First-principles data

Cu7V6O19 (space group P-1) by r2SCAN+U+rVV10 => computed bandgap energy 1.03 eV
CaFe$_{2}$Si$_{2}$ (space group I4/mmm) by DFT (r2SCAN) => computed bandgap energy 0.00 eV
Mg6Ni (space group P-1) by DFT (r2SCAN) => computed bandgap energy 0.00 eV
beta-B$_{2}$O$_{3}$ (space group Cmc2$_{1}$) by GW (G0W0 from HSE06) => computed bandgap energy 12.49 eV; vs measured: B2O3 (phase not stated): band gap = 9.0 eV
Cd2Sb2O7 (space group C2/m) by GW (G0W0 from r2SCAN) => computed bandgap energy 3.30 eV
ZnBe$_{3}$Se$_{4}$ (space group I$\bar{4}$2m) by hybrid DFT (HSE06) => computed bandgap energy 3.54 eV
Li4Ge3 (space group Immm) by DFT (r2SCAN) => computed bandgap energy 0.00 eV
Li$_{6}$ZnCl$_{8}$ (space group Fm$\bar{3}$m), start: r²SCAN by GW (G0W0 from r2SCAN) => computed bandgap energy 7.57 eV
Cd$_{2}$SnGeP$_{4}$ (space group I$\bar{4}$) by DD-r2SCANH with spin-orbit coupling => computed bandgap energy 1.52 eV
ordered ZnSe$_{0.2}$S$_{0.8}$ (space group P3m1) by DFT (r2SCAN) => computed bandgap energy 2.17 eV
Ga$_{3}$BN$_{4}$ (space group Cm) by hybrid DFT (HSE06) => computed bandgap energy 3.64 eV
CdIn$_{2}$SiAs$_{4}$ (space group I$\bar{4}$2m) by hybrid DFT (HSE06) => computed bandgap energy 0.90 eV
SrMg5P4 (space group P-3m1) by hybrid DFT (HSE06) => computed bandgap energy 1.89 eV
K$_{3}$As (space group P6$_{3}$/mmc) by hybrid DFT (HSE06) => computed bandgap energy 0.74 eV
SrGa2Se4 (space group Cccm) by hybrid DFT (HSE06) => computed bandgap energy 2.81 eV
SbSiTe3 (space group No. 148) by hybrid DFT (HSE06) => computed bandgap energy 1.05 eV; vs measured: band gap = 0.6 eV (powder, optical absorption edge)
Ba2CaO3 (space group Fddd) by hybrid DFT (HSE06) => computed bandgap energy 3.51 eV
K$_{6}$Si$_{2}$OS$_{6}$ (space group P2$_{1}$/c) by hybrid DFT (HSE06) => computed bandgap energy 4.33 eV
Ti$_{3}$B$_{3}$N (space group Cmcm) by hybrid DFT (HSE06) => computed bandgap energy 0.00 eV
ordered PbSe$_{0.25}$S$_{0.75}$ (space group R$\bar{3}$m) by GW (G0W0 from HSE06) => computed bandgap energy 1.10 eV
ordered AlSb$_{0.5}$As$_{0.5}$ (space group P$\bar{4}$m2) by GW (G0W0 from HSE06) => computed bandgap energy 1.73 eV
Pb$_{5}$Bi$_{2}$S$_{8}$ (space group C2/m) by hybrid DFT (HSE06) => computed bandgap energy 1.04 eV
Sr$_{2}$P$_{2}$S$_{6}$ (space group P2$_{1}$/c) by hybrid DFT (HSE06) => computed bandgap energy 4.31 eV
Ag3Hg2In3Te8 (space group P-4) by hybrid DFT (HSE06) => computed bandgap energy 0.69 eV
Li$_{4}$Sr$_{3}$Si$_{2}$N$_{6}$ (space group C2/m) by hybrid DFT (HSE06) => computed bandgap energy 3.21 eV
CsLiZnO$_{2}$ (space group I$\bar{4}$m2) by hybrid DFT (HSE06) => computed bandgap energy 4.15 eV
CuGaTeS (space group Cc) by hybrid DFT (HSE06) => computed bandgap energy 1.65 eV
Sr2Mg3H10 (space group C2/m) by hybrid DFT (HSE06) => computed bandgap energy 3.88 eV
layered perovskite Sr$_{2}$Nb$_{2}$O$_{7}$ (space group Cmc2$_{1}$) by G0W0 with spin-orbit coupling => computed bandgap energy 4.57 eV; vs measured: band gap = 3.9 eV (layered perovskite)
NbCoAs (space group Pnma) by r2SCAN+rVV10 => computed bandgap energy 0.00 eV
Cs$_{2}$RbYBr$_{6}$ (space group Fm$\bar{3}$m) by hybrid DFT (HSE06) => computed bandgap energy 5.45 eV
Li2ZnGeS4 (space group No. 121) by hybrid DFT (HSE06) => computed bandgap energy 3.37 eV; vs measured: Li2ZnGeS4 (β, monoclinic, Pc): band gap = 3.49 eV